Simulation summary

With GW (G0W0 from PBE), we obtain for alpha-tin(II) selenide (remark: doubtful) a calculated smallest direct gap of 0.926 eV. In the lab, it shows a smallest direct gap of 1.05 eV (orthorhombic layered Pmcn, 300 K, polarised white-light reflection/transmission). With GGA-PBEsol, we obtain for La2BiAlO6 (space group I4/m) a hole mass (harmonic mean over directions) of 2.785 m_e. With r²SCAN, we obtain for Rb5CuSe3 (space group P-62m) (ε_biax = +3% in the (11-20) plane, all other strains zero) a lowest optical phonon at the zone centre (negative if imaginary) of 24.78 cm⁻¹. With GGA-PBEsol, we obtain for RbLiTa2O6 (space group R32) a volume of 12.4 Å³ per atom. With GGA-PBE, we obtain for titanium arsenide (TiAs) (space group P63/mmc) a lattice constant a of 3.651 Å, a lattice constant c of 12.10 Å, a density of 5.841 g/cm³, a mean distance to the nearest neighbour of 2.568 Å, a shortest distance from As to its first shell of neighbours of 2.541 Å and a longest distance from As to its first shell of neighbours of 2.649 Å. In the lab, it shows a = 3.64, c = 12.06 Å (powder). Calculations on InGaAl2Sb4 (space group Cm) with GGA-PBE yield a calculated smallest direct gap of 0.189 eV. Calculations on Fe2Rh3Ge3 (space group Pbam) with GGA-PBE yield a lattice constant a of 5.398 Å, a lattice constant b of 10.00 Å and a lattice constant c of 4.062 Å. Calculations on rocksalt titanium mononitride (space group Fm-3m) with PW91 yield a density of states within about 0.2 eV of the Fermi level of 0.426 states/eV per atom and a mean Fermi velocity of 6.989 10⁵ m/s. With rSCAN, we obtain for GePb3C3Sn (space group Pmm2) a calculated band gap of 0.00 eV. Calculations on PdNi2ZnSb4 (space group P2/m) with MACE-MPA-0 (machine-learned potential) yield a bulk modulus of 90 GPa. Calculations on K2SnGeCl6 (space group Pm) with r²SCAN yield a calculated band gap of 3.42 eV. With GGA-PBE, we obtain for Co4CdB4Pb (space group Cmmm) a density of states within about 0.2 eV of the Fermi level of 0.646 states/eV per atom.